According to HSE06 hybrid DFT, SnSi7C8 (space group F-43m) has a calculated band-gap energy of 2.19 eV. According to HSE06 hybrid DFT, HfTiCl8 (space group P2) has a calculated band-gap energy of 3.63 eV. At the HSE06 hybrid DFT level, VF3 (space group R-3c, No. 167) shows a calculated band-gap energy of 2.62 eV. According to MS2, the (010) surface of InGaAlP3 (space group Cm) (6.0 Å film) has a calculated band-gap energy of 0.85 eV. At the PBEsol+U level, zinc-blende CuBr shows a calculated band-gap energy of 1.41 eV. Measurements on it find a band gap of 3.08 eV. According to vdW-DF-cx, the (111) facet of CuRu3 (space group Pm-3m, No. 221) (6.5 Å film) has a calculated band-gap energy of 0.00 eV. According to HSE06@PBE, the (010) facet of ordered Hf0.5Zr0.5O2 (space group P2_1/m, No. 11) (5.4 Å film) has a calculated band-gap energy of 5.00 eV. At the HSE06 hybrid DFT level, a two-dimensional (2D) nanosheet of Sb2Te3 (space group R-3m, No. 166) (3 layers) shows a calculated band-gap energy of 0.43 eV. As measured, bulk Sb2Te3 (R-3m) has a band gap of 0.3 eV (300 K). At the PBEsol+D3 level, a two-dimensional (2D) nanosheet of BiSbTe3 (space group R3m, No. 160) (1 layer) shows a calculated band-gap energy of 0.77 eV. According to HSE06@PBE, ordered GeS0.5Se0.5 (space group Pmc2_1, No. 26) has a calculated band-gap energy of 1.49 eV. In experiments on GeS0.5Se0.5 (alloy, Pnma), the band gap is 1.38 eV (polarised absorption and photoreflectance). According to HSE06@PBE, HfSnO4 (space group Cmmm, No. 65) has a calculated band-gap energy of 3.92 eV. According to PBE0@PBE, the (110) surface of InGaP2 (space group Pmn21) (10.7 Å film) has a calculated band-gap energy of 2.40 eV. Experimentally, bulk InGaP2 (phase not stated) has a band gap of 1.86 eV (lattice-matched to GaAs; varies with ordering). At the DFT-LDA level, the (100) facet of Al2Cu (space group C2/m, No. 12) (13.4 Å film) shows a calculated band-gap energy of 0.00 eV. Measurements on bulk Al2Cu (Al2Cu type, I4/mcm) find a band gap of 0 eV (a metal, no gap). At the HSE06@PBE level, a two-dimensional (2D) nanosheet of γ-In2S3 (1 layer) shows a calculated band-gap energy of 1.83 eV. When In2S3 (γ, P-3m1) is measured, the optical gap is 1.88 eV (300 K, As-doped, absorption). At the AM05 level, TlPbI3 (space group Cmcm, No. 63) shows a calculated band-gap energy of 2.11 eV. Experimentally, it has an optical gap of 2.17 eV (at an unstated temperature, by optical absorption, on a single crystal). According to HSE06 hybrid DFT, the (11-20) facet of ordered ZnS0.5Te0.5 (space group P3m1, No. 156) (8.1 Å film) has a calculated band-gap energy of 2.97 eV. Measurements on bulk ZnS0.5Te0.5 (alloy) find a band gap of 2.36 eV.